DFT results

- Al3PdSr (I4mm, tetragonal), +3.38% shear strain between [001] and [110]: DFT (PBEsol) (remark: without LO-TO splitting) highest Γ-point phonon frequency 313 cm^-1
- Zn2Hg2CdO5 (R3m, rhombohedral): r2SCAN+D3(BJ) formation energy -0.9 eV per atom
- CaBi2SnO6 (R3): AM05 electron effective mass m* 1.03 mₑ
- MAX-phase InZr2N: DFT (r2SCAN) cell volume per atom 17 A^3/atom
- Al2ZnSe4 (P-42m, tetragonal), +0.75% uniaxial strain along [110]: DFT (r2SCAN) lowest zone-center optical phonon frequency (negative if imaginary) 87.58 cm^-1, orientationally averaged electronic relative permittivity ε_r,∞ 5.683, static refractive index n(0) averaged over directions 2.384
- CsCl-type CsBr: DFT (LDA) (remark: without LO-TO splitting) highest Γ-point phonon frequency 82 cm^-1; vs experiment: highest zone-centre phonon = 76.39 cm⁻¹ (measured phonon dispersion)
- 3R-WS2, -2.4% biaxial strain in the (0001) plane: HSE06+D3(BJ) calculated band gap 1.7 eV; vs experiment: unstrained WS2 (3R, R3m): optical gap = 2.07 eV
- fluorite-type BaBr2 (Fm-3m, cubic): DFT (PBEsol) lowest zone-center optical phonon frequency (negative if imaginary) 98.07 cm^-1, direction-averaged lattice contribution to the thermal conductivity at 300 K 1.945 W/m-K, κ_l,avg (300 K, no isotope scattering) 1.951 W/m-K
- Sc2CH2 (P-3m1, trigonal), +1% biaxial strain in the (0001) plane: DFT (PBEsol) lowest zone-center optical phonon frequency (negative if imaginary) 217.0 cm^-1
- Zr4Nb4Al3Ga (Amm2): DFT (r2SCAN) formation energy -0.4 eV per atom
- scheelite-type MoCaO4, +1% biaxial strain in the (110) plane: DFT (PBEsol) calculated min. direct gap 3.354 eV; vs experiment: unstrained MoCaO4 (I41/a): band gap = 4.76 eV (single crystal, optical absorption edge)
- ZnCdMg2Te4 (P-42m, tetragonal): r2SCAN+D3(BJ)-ATM formation energy -0.8 eV per atom
- PdBaGe3 (I4mm, tetragonal), -3% uniaxial strain along [110]: hybrid DFT (HSE06) (remark: without LO-TO splitting) highest Γ-point phonon frequency 198 cm^-1
- MgCaRb2Sb2 (P-4m2, tetragonal): WC calculated band gap 1.1 eV
- Al4Ga4TeSe7 (P3m1, trigonal), +2% uniaxial strain along [11-20], other dimensions held: rVV10 (remark: without LO-TO splitting) highest Γ-point phonon frequency 429 cm^-1
- PdMgSrGe2 (I-4m2, tetragonal), +3% shear strain between [100] and [001]: PET-OMat-S (machine-learned potential) lowest zone-center optical phonon frequency (negative if imaginary) 85.72 cm^-1
- CdCu2I4 (I-42m, tetragonal): DFT (r2SCAN) formation energy -0.6 eV per atom
- BaCs2Cl2Br2 (I4/mmm, tetragonal): mBEEF formation energy -2.4 eV per atom
- CuZr2As4 (P-4m2, tetragonal), +1.5% biaxial strain in the (001) plane: DFT (LDA) N(E) within ~0.2 eV of E_F 0.256 states/eV per atom, E_strain 3.571 meV per atom, average of the two in-plane principal stresses (tension taken as positive) 2.356 GPa
- Cu8TiZrSc2 (I4/mmm, tetragonal), on the lattice of Sc2ZrTiAg8: HSEsol calculated band gap 0.0 eV
- Cd3MgAt8 (I-42m, tetragonal): HSE06+D3 calculated band gap 2.3 eV
- NbTiBa2O6 (Fm-3m, cubic): DFT (r2SCAN) EPC constant λ 0.203, electron MFP at 300 K 11.24 nm
- RhFe5 (C2/m, monoclinic): hybrid DFT (HSE06) net magnetic moment μ 2.6 μB per atom
- CSi5 (C2/m, monoclinic): hybrid DFT (HSE06) (remark: doubtful) calculated band gap 0.2 eV
- Ca2CuZnO4 (P4/mmm): DFT (PBEsol) calculated band gap 0.0 eV
- MgPd2Ca2 (Immm, orthorhombic): DFT (r2SCAN) density ρ 4.655 g/cc, average nearest-neighbor distance ⟨d_NN⟩ 2.837 Å, lattice parameter a 4.310 Å, b lattice parameter 5.904 Å, unit-cell parameter c 8.896 Å, average of the 4 shortest interatomic distances from the Mg site 2.663 Å
- Al2ZrSr3O9 (P-3m1, trigonal): optB88-vdW formation energy -3.3 eV per atom
- NiV (P2_1/m, monoclinic): DFT (PBEsol) lowest zone-center optical phonon frequency (negative if imaginary) 130.4 cm^-1
- Ga2NAs (P-4m2, tetragonal), +3% shear strain between [110] and [001]: PET-OMat-S (machine-learned potential) lowest zone-center optical phonon frequency (negative if imaginary) 51.00 cm^-1
- CoIr3Sb4TeSe3 (R3): hybrid DFT (HSE06) calculated band gap 1.4 eV
- ZnHf (P4/mmm, tetragonal): PET-MAD-S 1.6 (machine-learned potential) formation energy -0.2 eV per atom
- SrMg2S3 (P-3m1): DFT (PBEsol) static refractive index n(0) averaged over directions 2.341, signed birefringence (n_ε − n_ω) 0.028